First-principles data

Formula & Space group & System & Theory & Remark & Result & lab value \\
\hline
monoclinic Mg$_2$CdZnTe$_4$ & Cm & -1.5% [001] uniaxial strain, lateral dimensions fixed & GLLB-SC & - & electron effective mass 0.18 m₀ & - \\
orthorhombic NiCu$_3$ & Pmm2 & - & RPA@r2SCAN & - & E$_f$ 0.02 eV atom⁻¹ & - \\
1T-niobium diselenide & - & uniaxially strained by -1.2% along [11$\bar{2}$0] & N12-SX & - & calculated band gap 0.00 eV & unstrained NbSe2 (trigonal prismatic polymorph): band gap 0 eV (a metal, no gap) \\
rhombohedral Na$_4$AuI$_5$ & R$\bar{3}$m & - & PBEsol & - & calculated lowest direct band-gap energy E$_{dir}$ 1.480 eV & - \\
ZnSiP2 & Aem2 & on the lattice of ZnGeP2 & B1WC & - & calculated lowest direct band-gap energy E$_{dir}$ 1.129 eV & unstrained ZnSiP2 (chalcopyrite, I-42d): smallest direct gap 2.96 eV (298 K, at Gamma) \\
tetragonal Sc$_5$PdSi$_4$ & P4/mmm & - & PBEsol & - & density 4.248 g/cm^3; average nearest-neighbor distance ⟨d$_{NN}$⟩ 2.822 Å; d$_{avg}$ (Si site to first-shell neighbours) 2.950 Å & - \\
tetragonal Au$_3$Cu$_4$Si & P4/mmm & P = 6 GPa & TM & - & DOS near E$_F$ (about ±0.2 eV) 0.297 states/eV per atom & - \\
Mg3Nb6O11 & P-3m1 & - & HSE06 & - & length of lattice vector a 6.024 Å; cell length c 7.440 Å; density 5.727 g/cm^3; average nearest-neighbor distance ⟨d$_{NN}$⟩ 2.036 Å; shortest O–neighbor distance in the first coordination shell 1.972 Å; longest O bond length in the first coordination shell 2.211 Å & a = 6.042, c = 7.468 Å (diffraction) \\
trigonal Pd$_2$AuAgSn$_4$ & P$\bar{3}$m1 & - & HSE06 & - & cell volume per atom 21.4 Å3/atom & - \\
hexagonal MoNi$_7$ & P$\bar{6}$m2 & ε$_{biax}$ = -1% in the (0001) plane & EAM (force field) & - & cell volume per atom 11.3 Å3/atom & - \\
rhombohedral La$_5$Y$_3$Sb$_8$ & R$\bar{3}$m & - & r2SCAN & - & cell volume per atom 33.3 Å3/atom & - \\
trigonal GaAl$_5$P$_5$N & P3m1 & - & revM06 & - & calculated lowest direct band-gap energy E$_{dir}$ 2.790 eV & - \\
hexagonal WTi$_2$Se$_6$ & P$\bar{6}$m2 & - & rev-vdW-DF2 & - & E$_f$ -0.85 eV atom⁻¹ & - \\
monoclinic Zn$_5$SeTe$_4$ & Cm & uniaxially strained by +1% along [001] & CHGNet 0.3.0 (machine-learned potential) & - & cell volume per atom 28.5 Å3/atom & - \\
orthorhombic Sc$_4$BiS$_3$ & Pmmm & - & r2SCAN & - & density 4.984 g/cm^3; average nearest-neighbor distance ⟨d$_{NN}$⟩ 2.644 Å; length of lattice vector a 3.801 Å; lattice parameter b 5.492 Å; cell length c 7.741 Å; mean distance between the sulfur site and the 6 closest atoms 2.687 Å & - \\
monoclinic Zn$_2$SSe & Cm & uniaxially strained by -0.5% along [100] & HSE06@PBE & - & calculated lowest direct band-gap energy E$_{dir}$ 2.740 eV & - \\
tetragonal Sc$_4$PtAg$_3$ & P4/mmm & - & PBEsol & - & cell volume per atom 18.8 Å3/atom & - \\
tetragonal UNiGa$_5$ & P4/mmm & - & r2SCAN & not the ground state & DOS near E$_F$ (about ±0.2 eV) 0.554 states/eV per atom; spin polarisation in the vicinity of the Fermi level 20.04 % & - \\
trigonal Cu$_5$RhPt$_2$ & P3m1 & - & PBEsol & - & cell volume per atom 12.8 Å3/atom & - \\
tetragonal TiNbAs & P4/nmm & - & HISS & - & calculated band gap 0.00 eV & - \\
Ag2Zn2AlGaSe6 & P1 & - & r2SCAN+D3(BJ) & - & electron effective mass 0.13 m₀ & - \\
monoclinic C$_4$H$_2$N$_{10}$O$_7$ & Pc & P = 1.5 GPa & r2SCAN+D3(BJ) & - & calculated lowest direct band-gap energy E$_{dir}$ 2.437 eV & - \\
cubic Hg$_4$P$_6$N$_{12}$S & I$\bar{4}$3m & - & PET-OMat-S (machine-learned potential) & without LO-TO splitting & ω$_{max}$(Γ) 1109 cm⁻¹ & - \\
CdMgSeTe & Pmn21 & - & r2SCAN & - & density 4.662 g/cm^3; average nearest-neighbor distance ⟨d$_{NN}$⟩ 2.661 Å; length of lattice vector a 4.431 Å; lattice parameter b 8.890 Å; cell length c 6.210 Å; mean distance between the cadmium site and the 4 closest atoms 2.781 Å & - \\
ZnAl2GeO6 & P-3m1 & - & HSE06+D3(BJ) & - & calculated lowest direct band-gap energy E$_{dir}$ 0.222 eV & - \\
tetragonal CaRuO$_4$ & I4$_1$/amd & ε$_{biax}$ = -1% in the (001) plane & r2SCAN & doubtful & electron effective mass 5.72 m₀ & - \\
orthorhombic BaIr$_2$Cd$_5$ & Immm & - & MACE-MPA-0 (machine-learned potential) & - & lowest optical-branch frequency at the BZ center (negative for an imaginary mode) 41.97 cm⁻¹ & - \\
tetragonal K$_2$NbBr$_4$I$_2$ & I4/mmm & - & PET-OMat-S (machine-learned potential) & - & cell volume per atom 37.5 Å3/atom & - \\
tetragonal CaScSn$_6$ & P4/mmm & - & r2SCAN & - & DOS near E$_F$ (about ±0.2 eV) 0.378 states/eV per atom & - \\
tetragonal IrCoNi$_2$Al$_4$ & I4mm & - & PBEsol & - & DOS near E$_F$ (about ±0.2 eV) 0.536 states/eV per atom; shear modulus (VRH average) 65.70 GPa; aggregate Young's modulus Y (VRH) 177.0 GPa; c$_{11}$ 321.8 GPa; c$_{12}$ 73.05 GPa; c$_{13}$ 183.4 GPa & - \\
cubic rubidium cadmium trifluoride & Pm$\bar{3}$m & - & DD-r2SCANH & - & calculated lowest direct band-gap energy E$_{dir}$ 9.795 eV; optical transition energy (median) 20.01 eV & - \\
tetragonal MnPt$_9$Au$_2$ & P4/mmm & ε$_{biax}$ = +1.5% in the (100) plane & PBEsol & - & cell volume per atom 15.3 Å3/atom & - \\